Calculated properties

* antiperovskite Sc3InN (space group Pm-3m), at 3 GPa: WC V/N 16.8 Å³ per atom [experiment: Sc3InN (Pm-3m) at ambient pressure: volume 17.60 Å³/atom (diffraction)]
* TiPo (space group P6$_{3}$/mmc, no. 194): GGA-PBEsol V/N 22.6 Å³ per atom [experiment: volume 22.66 Å³/atom (diffraction)]
* Mo$_{2}$S$_{3}$ (molybdenum sesquisulfide) (space group P2$_{1}$/m, no. 11): GGA-PBEsol V/N 15.9 Å³ per atom [experiment: volume 16.48 Å³/atom (diffraction)]
* Ca$_{2}$GdIr (space group Cmcm, no. 63): HSE03 V/N 30.1 Å³ per atom
* Cu$_{4}$ZnCdSn$_{2}$S$_{8}$ (space group C2, no. 5), +1% isotropic strain within the (001) plane: GGA-PBEsol V/N 20.3 Å³ per atom
* Eu$_{2}$H$_{3}$I (space group P$\bar{3}$m1, no. 164): r²SCAN V/N 18.3 Å³ per atom
* La$_{2}$Co$_{2}$PbGe$_{3}$Si$_{2}$ (space group Cm, no. 8): GGA-PBEsol V/N 18.7 Å³ per atom
* IrGa$_{2}$ (space group Fm$\bar{3}$m, no. 225): r²SCAN V/N 16.9 Å³ per atom [experiment: IrGa2 (Cmcm): volume 15.32 Å³/atom (diffraction)]
* Ni$_{3}$S$_{4}$ (trinickel tetrasulfide) (space group R$\bar{3}$m, no. 166): rev-vdW-DF2 V/N 14.9 Å³ per atom [experiment: Ni3S4 (Fd-3m): volume 16.05 Å³/atom (diffraction)]
* Mg$_{2}$AgAu$_{3}$Cd$_{10}$ (space group Cm, no. 8): PET-MAD-S 1.6 (machine-learned potential) V/N 20.2 Å³ per atom
* LiF$_{2}$H (space group R$\bar{3}$m, no. 166), +1.5% isotropic strain within the (11$\bar{2}$0) plane: PET-OMAD-S (machine-learned potential) V/N 8.6 Å³ per atom
* Pd$_{6}$Se (space group R$\bar{3}$m, no. 166), under uniaxial strain of -1% in the [1$\bar{1}$00] direction: GGA-PBEsol V/N 14.9 Å³ per atom
* CeAu2P2 (space group I4/mmm): r²SCAN V/N 18.9 Å³ per atom
* Ag$_{2}$HgSiSSe$_{3}$ (space group Cm, no. 8): r²SCAN-L V/N 25.1 Å³ per atom
* C$_{8}$H$_{6}$Te$_{2}$ (space group P2$_{1}$/c, no. 14), P = 0.5 GPa: HSE06+D3 V/N 13.3 Å³ per atom
* AlB2-type vanadium diboride (space group P6/mmm, no. 191): LAK V/N 7.9 Å³ per atom [experiment: volume 7.93 Å³/atom (295 K, diffraction)]
* PbSeS (space group P4/mbm, no. 127): SevenNet-l3i5 (machine-learned potential) V/N 26.1 Å³ per atom
* NdOI (space group P4/nmm, no. 129): rVV10 V/N 25.4 Å³ per atom
* SrRuO$_{3}$ (SRO) (space group P2$_{1}$/m, no. 11): HSEsol V/N 12.1 Å³ per atom [experiment: SrRuO3 (Pnma): volume 12.08 Å³/atom (diffraction)]
* Co$_{2}$NiAg$_{3}$ (space group P3m1, no. 156), -1% isotropic strain within the (0001) plane: GGA-PBEsol V/N 13.5 Å³ per atom
* TiCuAg$_{3}$Al (space group Amm2, no. 38): MACE-MPA-0 (machine-learned potential) V/N 16.1 Å³ per atom
* 15R-zinc sulphide (space group R3m, no. 160), under uniaxial strain of +1.5% in the [0001] direction: HSE V/N 20.2 Å³ per atom [experiment: unstrained ZnS (15-layer polytype, R3m): volume 19.85 Å³/atom (diffraction)]
* PtNi$_{7}$ (space group P$\bar{6}$m2, no. 187), +2.4% isotropic strain within the (0001) plane: GGA-PBEsol V/N 11.4 Å³ per atom
* Sc2Fe2CoAl (space group C2/m), -1% biaxial strain in the (100) plane: SevenNet-l3i5 (machine-learned potential) V/N 14.5 Å³ per atom